OFR2 predicts that Pt₇Mo (I4/mmm) has a density of states within about 0.2 eV of the Fermi energy of 1.210 states/eV per atom. DFT (PBEsol) predicts that Ba2InP2 (Cmc21) (+1% biaxial strain in the (001) plane) (remark: doubtful) has a density of states within about 0.2 eV of the Fermi energy of 0.333 states/eV per atom. DFT (r2SCAN) predicts that ZrPo (P6₃/mmc) (+1.5% uniaxial strain along [1-100]) has a density of states within about 0.2 eV of the Fermi energy of 0.349 states/eV per atom, a strain energy per atom of 1.350 meV per atom and a tension-positive uniaxial stress of 1.105 GPa. r2SCAN-L predicts that In₂Sc₆N (Fm-3m) (+1.5% biaxial strain in the (111) plane) has a density of states within about 0.2 eV of the Fermi energy of 1.043 states/eV per atom, a strain energy per atom of 4.335 meV per atom and an average in-plane stress (tensile positive) of 2.633 GPa. DFT (LDA) gives Ti3Nb3Ge4 (Amm2) a density of states within about 0.2 eV of the Fermi energy of 0.419 states/eV per atom. rSCAN gives Mg4Pd3In (P4/mmm) a density of states within about 0.2 eV of the Fermi energy of 0.320 states/eV per atom. optPBE-vdW gives FeCo₂Si (Fm-3m) (remark: doubtful: the average over energy may be far from the value at the Fermi level itself, and can even change the other way) a density of states within about 0.2 eV of the Fermi energy of 1.216 states/eV per atom. r2SCAN+rVV10 predicts that TiZrVTe6 (Cm) (+0.8% biaxial strain in the (001) plane) has a density of states within about 0.2 eV of the Fermi energy of 0.363 states/eV per atom, a spin polarisation near the Fermi level of 42.17 %, a highest spin moment of any atom of 1.898 μ_B, a strain energy per atom of 0.735 meV per atom and an average in-plane stress (tensile positive) of 0.526 GPa. r2SCAN+SOC predicts that Al₃Fe₂Ru (P4/mmm) has a density of states within about 0.2 eV of the Fermi energy of 0.808 states/eV per atom, a highest spin moment of any atom of 1.759 μ_B and a largest magnitude of the atomic orbital moment μL of 0.045 μ_B. DFT (PBEsol) predicts that Pt₆TiHf₃ (Amm2) (-0.5% biaxial strain in the (001) plane) has a density of states within about 0.2 eV of the Fermi energy of 0.514 states/eV per atom, a strain energy per atom of 0.995 meV per atom and an average in-plane stress (tensile positive) of -1.845 GPa. revTPSS predicts that GaPdRhMn (F-43m) has a density of states within about 0.2 eV of the Fermi energy of 0.551 states/eV per atom, a mean Fermi velocity ⟨vF⟩ of 4.352 10⁵ m/s, a spin polarisation near the Fermi level of -20.83 % and a highest spin moment of any atom of 3.758 μ_B. MS2 predicts that ZrSeTe (P3m1) has a density of states within about 0.2 eV of the Fermi energy of 0.164 states/eV per atom and a mean Fermi velocity ⟨vF⟩ of 3.175 10⁵ m/s. M06-SX gives AlRh₃Gd₂ (R-3m) a density of states within about 0.2 eV of the Fermi energy of 0.262 states/eV per atom, a spin polarisation near the Fermi level of 14.44 % and a highest spin moment of any atom of 6.989 μ_B. hybrid DFT (HSE06) gives Bi₃Ga₃Au₄ (P3m1) (+1% biaxial strain in the (0001) plane) a density of states within about 0.2 eV of the Fermi energy of 0.340 states/eV per atom, a strain energy per atom of 1.538 meV per atom and an average in-plane stress (tensile positive) of 0.891 GPa. DFT (r2SCAN) predicts that CuNiCo₂ (P2₁/m) has a density of states within about 0.2 eV of the Fermi energy of 0.883 states/eV per atom, a spin polarisation near the Fermi level of -66.67 % and a highest spin moment of any atom of 1.960 μ_B. WC gives Sc₂BC₂ (I4/mmm) (+1.5% biaxial strain in the (001) plane, other dimensions held) a density of states within about 0.2 eV of the Fermi energy of 0.381 states/eV per atom. PBEsol+D3(BJ) gives Hg₂MgSe₃ (P-3m1) a density of states within about 0.2 eV of the Fermi energy of 0.432 states/eV per atom. MS-PBEl predicts that Pd₂PtFeMn₂ (P4mm) (remark: not the ground state) has a density of states within about 0.2 eV of the Fermi energy of 0.533 states/eV per atom, a spin polarisation near the Fermi level of -52.65 % and a highest spin moment of any atom of 4.088 μ_B. DFT (LDA) gives Pt₄Co₂Cu₂Fe (Cm) a density of states within about 0.2 eV of the Fermi energy of 0.995 states/eV per atom, a spin polarisation near the Fermi level of -58.15 % and a highest spin moment of any atom of 2.862 μ_B. DFT (PBEsol) predicts that Bi₅InCa₂ (I4/mmm) has a density of states within about 0.2 eV of the Fermi energy of 0.522 states/eV per atom. DFT (PBEsol) predicts that InPdSb₄ (P4/mmm) has a density of states within about 0.2 eV of the Fermi energy of 0.445 states/eV per atom. GAM predicts that TiAgB (P-3m1) has a density of states within about 0.2 eV of the Fermi energy of 0.565 states/eV per atom. hybrid DFT (HSE06) predicts that Cd₂Au (Immm) has a density of states within about 0.2 eV of the Fermi energy of 0.245 states/eV per atom and a mean Fermi velocity ⟨vF⟩ of 14.80 10⁵ m/s. DFT (r2SCAN) gives dicobalt boride (I4/mcm) (-0.5% uniaxial strain along [110]) a density of states within about 0.2 eV of the Fermi energy of 0.546 states/eV per atom, a spin polarisation near the Fermi level of -62.97 % and a highest spin moment of any atom of 1.456 μ_B. As measured, unstrained Co2B (tetragonal CuAl2-type, I4/mcm) has an ordered moment of 0.8 μB (for Co). WC predicts that CrHf₈ (I4/mmm) has a density of states within about 0.2 eV of the Fermi energy of 1.533 states/eV per atom. AM05 predicts that Mo₃Ru₅ (P4/mmm) (on the lattice of W5Mo3) has a density of states within about 0.2 eV of the Fermi energy of 1.112 states/eV per atom. DFT (PBEsol) predicts that In₂AuPd (P-3m1) has a density of states within about 0.2 eV of the Fermi energy of 0.406 states/eV per atom, a mean Fermi velocity ⟨vF⟩ of 9.459 10⁵ m/s, a G_VRH of 15.72 GPa, a polycrystalline Young's modulus (Hill) of 44.79 GPa, an elastic tensor component C11 of 104.5 GPa and an elastic tensor component C12 of 98.87 GPa. WC gives strontium copper oxychloride (I4/mmm) (on the lattice of Ca2CuO2Cl2) a density of states within about 0.2 eV of the Fermi energy of 0.112 states/eV per atom. DFT (PBEsol) gives Fe₂WV₃ (P4/mmm) (on the lattice of Ta3WFe2) (remark: doubtful) a density of states within about 0.2 eV of the Fermi energy of 0.952 states/eV per atom, a spin polarisation near the Fermi level of 26.00 % and a highest spin moment of any atom of 2.090 μ_B. hybrid DFT (HSE06) predicts that PbSnBi2 (Fm-3m) has a density of states within about 0.2 eV of the Fermi energy of 0.644 states/eV per atom and a mean Fermi velocity ⟨vF⟩ of 10.58 10⁵ m/s. hybrid DFT (HSE06) predicts that Mg₃Tm (Pm-3m) (on the lattice of TmIn3) has a density of states within about 0.2 eV of the Fermi energy of 0.572 states/eV per atom, a spin polarisation near the Fermi level of -0.14 % and a highest spin moment of any atom of 1.057 μ_B. BLYP predicts that Au₃Ca₂As₄ (P4mm) has a density of states within about 0.2 eV of the Fermi energy of 0.450 states/eV per atom.